Computed values

1. Al₂KRbF₈ (Cmmm), neutral F vacancy (site 3 of 3), 24-atom simulation cell: r2SCAN+rVV10 computed widest gap near the Fermi level 5.018 eV, computed gap between filled and empty levels 1.494 eV
2. ordered MgS₀.₅Te₀.₅ (P3m1), Br on the Te site, x_Br = 25%: DFT (LDA) lattice constant a 4.169 Å, lattice constant c 6.979 Å, mean distance from the doped site to its 4 nearest neighbours 2.715 Å, change in volume per atom -1.952 %
3. hexagonal diamond Si (P63/mmc), (11-20) surface, 11.4 Å film, hydrogen-capped: PW91 ionization energy 4.8 eV
4. (010)-oriented cobalt tetraboride surface (Pnnm), 10.6 Å slab: revPBE (remark: doubtful: it includes the strain energy of another functional's geometry) surface energy 2.9 J/m²
5. ordered BeTe₀.₅Se₀.₅ (Cm): PET-OMat-S (machine-learned potential) energy of mixing from BeSe and BeTe in the F-43m structure 27.06 meV/atom
6. CdBa₂As₂ (Cmc2₁): r2SCAN+rVV10 (remark: doubtful: it includes the strain energy of another functional's geometry) formation energy -1.1 eV per atom
7. (100)-oriented HgZnMgTe₃ surface (Imm2), 8.9 Å slab: DFT-PBEsol electron affinity 3.9 eV
8. Ga₂In₄AsP₅ (Cm): MACE-MPA-0 (machine-learned potential) shear modulus (Hill average) 30.82 GPa, Young's modulus (Hill average) 80.53 GPa, highest zone-centre vibration of the computed cell 332.8 cm⁻¹, energy of mixing from In2GaP3 and In2GaAs3 in the Imm2 structure -5.467 meV/atom, Poisson's ratio (Hill average) 0.306, Vickers hardness (empirical estimate) 4.654 GPa
9. (001)-oriented Cr₂MoSi₆ surface (C222), 19.3 Å slab: DFT-r2SCAN (remark: doubtful) work function 4.2 eV
10. TiHf₂Se₆ (R3̄), isolated sheet, layer number N = 1: PW91 ionization energy 5.3 eV
11. (110)-oriented ordered Sc₀.₅In₀.₅N surface (P4/mmm), 4.6 Å slab: DFT-PBE surface energy 0.9 J/m²
12. (100)-oriented ZnBeCaGe₂ surface (P4/nmm), 6.1 Å slab: DFT-PBE (remark: doubtful: it includes the strain energy of another functional's geometry) surface energy 0.8 J/m²
13. ordered W₀.₅Mo₀.₅Si₂ (C2/m): revPBE (remark: doubtful: it includes the strain energy of another functional's geometry) formation energy -0.4 eV per atom
14. β-tin-type indium monoantimonide: DFT-PBEsol volume 27 Å³ per atom; vs experiment: InSb (F-43m): volume = 33.98 Å³/atom (diffraction)
15. indium metal, (001)-oriented slab, around 13 angstroms thick, outermost indium swapped out for silver: DFT-PBE mean distance to the nearest neighbour 2.968 Å, height between the outermost atoms 9.676 Å, distance from a replaced site to the nearest atom of the rest of the film 2.867 Å
16. RuCoAl2 (P4/mmm): DFT-PBEsol volume 12 Å³ per atom